Calculated properties

Cd$_3$SeTe$_2$ (Imm2) (under +2.4% shear between [010] and [100]) was studied in GGA-PBEsol, where its average nearest-neighbor distance equals 2.690 Å, its shortest Cd–X distance (X in the first shell) equals 2.634 Å and its distance from cadmium to the furthest atom in its first coordination sphere equals 2.803 Å.
intermetallic AlPtCu$_2$ (P2/m) was studied in AM05, where its calculated bandgap energy equals 0.00 eV.
the yttrium scandium aluminum nitride YScAl$_2$N$_4$ (Pmm2) ((001) biaxial strain, ε = -3%) was studied in GGA-PBE (remark: doubtful), where its CBM effective mass equals 0.33 m0.
Within GGA-PBE, Sn$_2$GeSi (Pmm2) is found to have a distance from silicon to the furthest atom in its first coordination sphere of 2.633 Å.
L10 TiGa (P4/mmm) was studied in GGA-PBEsol, where its elastic stiffness c13 equals 98.19 GPa, its elastic stiffness c33 equals 200.9 GPa, its elastic stiffness c44 equals 118.1 GPa, its Hill-averaged Poisson ratio equals 0.254, its v$_L$ (polycrystal) equals 5.984 km/s and its shear sound speed (polycrystalline) equals 3.437 km/s.
intermetallic CdZn (P-6m2) was studied in DFT-LDA, where its elastic stiffness c13 equals 64.25 GPa, its elastic stiffness c33 equals 51.27 GPa, its elastic stiffness c44 equals 16.19 GPa, its Hill-averaged Poisson ratio equals 0.388, its v$_L$ (polycrystal) equals 3.098 km/s and its shear sound speed (polycrystalline) equals 1.323 km/s.
alpha-GaPO$_4$ (P3$_1$21) was studied in MACE-MPA-0 (machine-learned potential), where its cell volume per atom equals 13.8 Å³ per atom. Experiment gives it a volume of 12.60 Å³/atom (173 K, diffraction).
Within AM05, HfCoGe$_2$Si$_2$ (R3m) is found to have a DOS within ~0.2 eV of E$_F$ of 0.270 states/eV per atom.
the gadolinium scandium aluminum nitride GdScAlN$_3$ (Imm2) was studied in DFT-LDA, where its cell volume per atom equals 11.4 Å³ per atom.
Within GGA-PBEsol, intermetallic TaRe (P4/nmm) is found to have a DOS within ~0.2 eV of E$_F$ of 0.669 states/eV per atom and a mean magnitude of the group velocity on the Fermi surface of 3.660 10⁵ m/s.
Within r2SCAN meta-GGA, the titanium vanadium oxide TiVO$_4$ (Pnc2) (uniaxially strained by -3% along [001], zero transverse strain) is found to have an average nearest-neighbor distance of 1.859 Å, a shortest V–X distance (X in the first shell) of 1.861 Å and a distance from vanadium to the furthest atom in its first coordination sphere of 1.975 Å.
Within GGA-PBE, rock-salt EuS (Fm-3m) (+1.6% uniaxial strain along [111]) is found to have a mean magnitude of the group velocity on the Fermi surface of 1.437 10⁵ m/s, a largest single-site spin moment (m$_{max}$) of 6.567 Bohr magnetons, a strain energy per atom of 1.210 meV per atom and a uniaxial stress (tension positive) of 1.176 GPa.
Within PBE0@PBE, a two-dimensional structure of tin selenide SnSe$_2$ is found to have an ionization potential of 6.80 eV.
the silver scandium vanadium oxide AgScV$_2$O$_6$ (P4/mmm) was studied in rSCAN (remark: doubtful: it includes the strain energy of another functional's geometry), where its formation energy per atom equals -2.37 eV atom⁻¹.
FeSi-type RuSi (P213) (-0.75% biaxial strain in the (001) plane) was studied in GGA-PBEsol, where its strain energy per atom equals 1.524 meV per atom and its mean in-plane stress σ$_∥$ (positive = tensile) equals -2.386 GPa.
Within GGA-PBEsol, SnSi$_3$C$_4$ (P-43m) (uniaxially strained by +1% along [111], zero transverse strain) is found to have a lowest zone-center optical phonon frequency (negative if imaginary) of 216.9 cm⁻¹.
Within GGA-PBE, In2GaAs3 (C2221) is found to have a cell volume per atom of 27.6 Å³ per atom.
Within GGA-PBEsol, FeCo3 (Cmmm) is found to have a formation energy per atom of 0.03 eV atom⁻¹.
cubic perovskite YAlO$_3$ (Pm-3m) was studied in GGA-PBE, where its incompressibility equals 201 GPa. When YAlO3 (GdFeO3-type perovskite, Pnma) is measured, the bulk modulus is 192 GPa (isothermal, from high-pressure compression).
Within r2SCAN meta-GGA, SiGe (Pmma) (remark: without LO-TO splitting) is found to have a highest phonon wavenumber at q = 0 (without LO–TO splitting) of 486 cm⁻¹. When Si0.5Ge0.5 (diamond-type random alloy, Fd-3m) is measured, the highest zone-centre phonon is 490 cm⁻¹ (film, 300 K, Raman scattering).
Within SevenNet-0 (machine-learned potential), the calcium indium arsenide Ca$_2$In$_3$As$_3$ (P4mm) is found to have a formation energy per atom of -0.41 eV atom⁻¹.
Within RPBE, cubic Ba2BiTaO6 (Fm-3m) is found to have a calculated bandgap energy of 2.74 eV. In the lab, Ba2BiTaO6 (R-3) shows a band gap of 3.2 eV (film, 40 nm, optical absorption).
Within PET-OMat-S+D3(BJ) (machine-learned potential), zinc-blende GaN (F-43m) is found to have an incompressibility of 175 GPa. In the lab, GaN (wurtzite, P63mc) shows a bulk modulus of 207 GPa (single crystal, X-ray diffraction).
the hafnium tungsten carbide Hf$_4$WC$_5$ (R-3m) was studied in r2SCAN meta-GGA, where its cell volume per atom equals 11.9 Å³ per atom.